Calculated properties

With LDA, we obtain for CrInBr3 (#14) (-1.5% biaxial (001) strain at constant perpendicular cell length) a largest local magnetic moment (spin contribution) of 4.050 Bohr magnetons.
With LDA, we obtain for MnBiS3 (C2/m) a largest local magnetic moment (spin contribution) of 2.425 Bohr magnetons.
With LDA, we obtain for Cr2CuAgO4 (#12) (under +4.5% shear between [100] and [010]) a largest local magnetic moment (spin contribution) of 2.715 Bohr magnetons, an elastic strain energy of 1.688 meV atom⁻¹ and a shear stress component of 1.107 GPa.
With PBEsol, we obtain for CoFeLa2O6 (#2) (+4.5% [100] uniaxial strain, lateral dimensions fixed) a largest local magnetic moment (spin contribution) of 3.581 Bohr magnetons, an elastic strain energy of 19.24 meV atom⁻¹ and a σ (uniaxial, tension positive) of 12.02 GPa.
With PBE+U, we obtain for Ba5V3Cr2O15 (Cm) a largest local magnetic moment (spin contribution) of 2.860 Bohr magnetons.
With PBE, we obtain for VTi2HfO8 (#8) a largest local magnetic moment (spin contribution) of 0.931 Bohr magnetons.
Calculations on CoCdLiF6 (#15) with r²SCAN yield a largest local magnetic moment (spin contribution) of 3.240 Bohr magnetons.
With LDA, we obtain for MnCdS2 (#160) (remark: not the ground state) a largest local magnetic moment (spin contribution) of 4.140 Bohr magnetons.
Calculations on Cr2Cs4S5 (#8) with PBEsol yield a largest local magnetic moment (spin contribution) of 2.389 Bohr magnetons.
With WC, we obtain for VTiO4 (#31) a largest local magnetic moment (spin contribution) of 0.935 Bohr magnetons.
With LDA, we obtain for Mn2SSe (C2/m) (+0.8% uniaxial strain along [001]) a largest local magnetic moment (spin contribution) of 3.864 Bohr magnetons and a harmonic mean of the directional hole effective masses of 0.216 m_e.
With SCAN, we obtain for cubic perovskite SRO (remark: doubtful) a largest local magnetic moment (spin contribution) of 1.403 Bohr magnetons. As measured, SrRuO3 (Pnma) has an ordered moment of 1.4 μB (for Ru, neutron powder diffraction).